Crystal & Symmetry & expt. & Theory & Result \\
\hline
orthorhombic YRuO$_3$ & No. 62 & band gap 0.07 eV (temperature dependence of resistivity) & r²SCAN & calculated E$_g$^dir 0.35 eV \\
rhombohedral Ba$_2$CrTaO$_6$ & No. 160 & - & r²SCAN & mean atomic volume 13.8 Å^3/atom \\
orthorhombic Rb$_5$Ni$_4$O$_9$ & No. 44 & - & r²SCAN & calculated E$_g$^dir 0.61 eV \\
NaBeP & P63/mmc & - & r²SCAN+rVV10 & density 2.06 g/cm3; energy relative to competing phases -112 meV/atom; cohesive energy 3.44 eV/atom \\